As measured, SnS2 (P-3m1) has a highest zone-centre phonon of 339 cm⁻¹ (single crystal, room-temperature far-infrared reflectivity). We ran r²SCAN+D3(BJ) on SnS2 (space group P42/nmc) (remark: without LO-TO splitting) and found that its ω_max(Γ) is 396 cm^-1.
We ran PBE+D3(BJ) on AlCl₃ (space group C2/m) (-0.75% biaxial strain parallel to (001)) (remark: without LO-TO splitting) and found that its ω_max(Γ) is 446 cm^-1.
When MoSi2 (I4/mmm) is measured, the highest zone-centre phonon is 440 cm⁻¹ (Raman scattering). When α-MoSi2 (space group I4/mmm) is calculated with PBEsol (remark: without LO-TO splitting), the ω_max(Γ) is 434 cm^-1.
When WC-type MoN (+3% biaxial strain parallel to (0001), zero out-of-plane strain) is calculated with PET-OMat-S (machine-learned potential) (remark: without LO-TO splitting), the ω_max(Γ) is 374 cm^-1.
We ran MACE-MPA-0 (machine-learned potential) on Fe3Co6InAl2 (space group Immm) (remark: without LO-TO splitting) and found that its ω_max(Γ) is 336 cm^-1.
When InIr (space group Pm3̄m) is calculated with PBE (remark: without LO-TO splitting), the ω_max(Γ) is 153 cm^-1.
We ran PBEsol on Co₃Fe (space group Pm3̄m) (lattice parameters set to Pt₃Fe values) (remark: without LO-TO splitting) and found that its ω_max(Γ) is 139 cm^-1.
When MnCoPt₆ (space group Pmm2) is calculated with MACE-MPA-0 (machine-learned potential) (remark: without LO-TO splitting), the ω_max(Γ) is 188 cm^-1.
We ran SevenNet-0+D3(BJ) (machine-learned potential) on BaZr₂O₅ (space group C2/m) (remark: without LO-TO splitting) and found that its ω_max(Γ) is 772 cm^-1.
When CrTiN₂ (space group P4/mmm) is calculated with PET-OMat-S (machine-learned potential) (remark: without LO-TO splitting), the ω_max(Γ) is 507 cm^-1.
When KSr₂AsI₂ (space group P6̄m2) is calculated with PET-MAD-S 1.6 (machine-learned potential) (remark: without LO-TO splitting), the ω_max(Γ) is 173 cm^-1.
We ran MACE-MPA-0 (machine-learned potential) on CoPdB (space group Ima2) (remark: without LO-TO splitting) and found that its ω_max(Γ) is 417 cm^-1.
Experimentally, NaI (Fm-3m) has a highest zone-centre phonon of 115 cm⁻¹ (film, far-infrared transmission). We ran PBE+D3 on rock-salt NaI (uniaxially strained by -3% along [111]) (remark: without LO-TO splitting) and found that its ω_max(Γ) is 130 cm^-1.
When NbSi₃C₂Ge₂ (space group Cmm2) is calculated with PET-OMAD-S (machine-learned potential) (remark: without LO-TO splitting), the ω_max(Γ) is 754 cm^-1.
We ran vdW-DF on GaAl₂P₂Sb (space group Imm2) (remark: without LO-TO splitting) and found that its ω_max(Γ) is 392 cm^-1.
When InBN₂ (space group R3m) is calculated with PET-OMat-S (machine-learned potential) (remark: without LO-TO splitting), the ω_max(Γ) is 1141 cm^-1.
Experiment gives GaAs (P63mc) a highest zone-centre phonon of 267 cm⁻¹ (nanostructure, Raman scattering at room temperature). When wurtzite GaAs (+1.5% biaxial strain parallel to (0001), zero out-of-plane strain) is calculated with RPBE (remark: without LO-TO splitting), the ω_max(Γ) is 235 cm^-1.
When BaNbO₃ (space group Pm3̄m) (under 20 GPa pressure) is calculated with PBEsol (remark: without LO-TO splitting), the ω_max(Γ) is 678 cm^-1.
We ran PET-OMat-S (machine-learned potential) on MoCoNi (space group P3m1) (remark: without LO-TO splitting) and found that its ω_max(Γ) is 250 cm^-1.
When Na6SbBi (space group P-6m2) is calculated with PBEsol (remark: without LO-TO splitting), the ω_max(Γ) is 197 cm^-1.
When Hf3ZrO8 (space group P-42m) (+1% biaxial strain in the (001) plane) is calculated with PBEsol (remark: without LO-TO splitting), the ω_max(Γ) is 702 cm^-1.
In the lab, unstrained Te (trigonal, P3121) shows a highest zone-centre phonon of 140 cm⁻¹ (300 K, Raman scattering). When trigonal Te (space group P3₁21) (uniaxially strained by -1.5% along [112̄0]) is calculated with LDA (remark: without LO-TO splitting), the ω_max(Γ) is 124 cm^-1.
When cubic perovskite CsPbF₃ (-1.5% biaxial strain parallel to (001)) is calculated with PBE+D3 (remark: doubtful; without LO-TO splitting), the ω_max(Γ) is 213 cm^-1.
We ran PET-OMat-S (machine-learned potential) on a two-dimensional crystal of Bi₂SeTe₂ (remark: without LO-TO splitting) and found that its ω_max(Γ) is 155 cm^-1.
We ran r2SCAN on HfNiGe (space group F4̄3m) (remark: without LO-TO splitting) and found that its ω_max(Γ) is 248 cm^-1.
As measured, SiC (3C (zinc blende), F-43m) has a highest zone-centre phonon of 797.5 cm⁻¹ (292 K, FTIR reflectance). When rock-salt SiC (space group Fm3̄m) is calculated with LDA (remark: without LO-TO splitting), the ω_max(Γ) is 426 cm^-1.
We ran PET-MAD-S 1.6 (machine-learned potential) on defect chalcopyrite HgIn₂Se₄ (+1.5% biaxial strain parallel to (001)) (remark: without LO-TO splitting) and found that its ω_max(Γ) is 209 cm^-1.
When ordered Mg₀.₅Zn₀.₅O (space group Pmn2₁) (uniaxially strained by -2% along [010]) is calculated with MACE-MPA-0 (machine-learned potential) (remark: without LO-TO splitting), the ω_max(Γ) is 522 cm^-1.
When HfOSe (space group F-43m) is calculated with MACE-MPA-0 (machine-learned potential) (remark: without LO-TO splitting), the ω_max(Γ) is 258 cm^-1.
We ran PET-OMAD-S+D3(BJ) (machine-learned potential) on B4N3P (space group Imm2) (remark: without LO-TO splitting) and found that its ω_max(Γ) is 1504 cm^-1.
When Sr₂SiCO₆ (space group R32) (+3% biaxial strain parallel to (0001), zero out-of-plane strain) is calculated with PET-OMat-S (machine-learned potential) (remark: without LO-TO splitting), the ω_max(Γ) is 1319 cm^-1.
We ran SevenNet-l3i5 (machine-learned potential) on ordered AlAs₀.₄Sb₀.₆ (space group I4̄m2) (+1.5% biaxial strain parallel to (001)) (remark: without LO-TO splitting) and found that its ω_max(Γ) is 322 cm^-1.